Compound	Space group	Case	Method	Remark	Result	measured
ZrSnO<sub>4</sub>	#13	-	HSE06	-	calculated E<sub>g</sub>^dir 5.42 eV; calculated electronic band gap E<sub>g</sub> with SOC included 5.25 eV	-
HoRh<sub>6</sub>Sb<sub>4</sub>	#187	-	r²SCAN	4f moments left out	net magnetization 0.0 μ_B/atom	-
Cu<sub>2</sub>O	#224	-	r²SCAN	-	mean atomic volume 13 Å³ per atom	volume = 12.96 Å³/atom (diffraction)
half-Heusler ZrNiSn	F-43m	-	r2SCANh	-	calculated energy gap 0.9 eV	band gap = 0.45 eV (half-Heusler, single crystal, optical reflectivity with Kramers-Kronig analysis)
Sc<sub>2</sub>Hf<sub>2</sub>N<sub>3</sub>(201) surface	#12	-	r²SCAN	-	electron work function 2.9 eV	-
Ca<sub>5</sub>B<sub>3</sub>N<sub>6</sub>	#229	neutral N vacancy (V<sub>N</sub>)	r²SCAN	-	total magnetic moment change ΔM upon vacancy formation 0.00 μ_B	-
Na<sub>2</sub>MgSn	#194	-	r²SCAN	-	net magnetization 0.0 μ_B/atom	-
Y<sub>16</sub>C<sub>7</sub>OS<sub>8</sub>	#2	ISPIN = 1	HSE06	-	density 4.96 g/cm3	-
HfMoMn	#74	-	r²SCAN	-	bulk modulus B<sub>0</sub> 164 GPa	-
AgRhS<sub>2</sub>	#160	-	r2SCAN+D4	-	net magnetization 0.0 μ_B/atom	-
TmCuPb(10-12) surface	#186	-	PBEsol	-	specific surface energy 1.2 J m⁻²	-
NaCu<sub>23</sub>Ta<sub>8</sub>Se<sub>32</sub>	#111	-	r2SCANh	-	calculated energy gap 2.4 eV	-
Rh<sub>5</sub>Pt<sub>2</sub>	#12	-	r²SCAN	-	net magnetization 0.0 μ_B/atom	-
Ag<sub>8</sub>In<sub>8</sub>Te<sub>7</sub>Se<sub>8</sub>Br	#5	-	HSEsol	-	calculated energy gap 0.0 eV	-
K2Si	R-3m	(0001) surface	r2SCAN+rVV10	-	specific surface energy 0.2 J m⁻²	-
Hf<sub>15</sub>Ti<sub>16</sub>MnAl<sub>16</sub>	#164	ISPIN = 1	r²SCAN	-	density 7.63 g/cm3; cohesive energy per atom 5.13 eV atom⁻¹; density of states at the Fermi level 0.872 per eV per atom	-
Zr2Ir	I4/mcm	-	PBEsol	-	net magnetization 0.0 μ_B/atom	-
Na<sub>3</sub>GdI<sub>3</sub>Br<sub>3</sub>	#146	-	r2SCAN+rVV10	-	formation energy per atom -1.7 eV atom⁻¹	-
Mo<sub>9</sub>O<sub>26</sub>(20-1) surface	#13	-	r²SCAN	-	specific surface energy 0.8 J m⁻²	-
Cu<sub>7</sub>FeV<sub>8</sub>O<sub>32</sub>	#12	-	HSE06+D3	-	formation energy per atom -1.5 eV atom⁻¹	-
Mo<sub>2</sub>SbS<sub>2</sub>	#12	-	r²SCAN	-	net magnetization 0.0 μ_B/atom	-
ScPd7Si2	I4/mmm	(100) surface	r²SCAN	-	electron work function 4.5 eV	-
calcium-ferrite-type CaGa<sub>2</sub>O<sub>4</sub>(001) surface	-	atoms: as cut	r2SCAN+rVV10	-	ionization potential (semilocal DFT) 8.35 eV; EA (semi-local DFT) 4.24 eV	-
HfGe2O6	P42/mnm	(101) surface	the study of adsorption in HSE06 (starting from r2SCAN's structures)	-	ΔE<sub>ads</sub>(H<sub>2</sub>O) at the HSE06 level -0.60 eV	-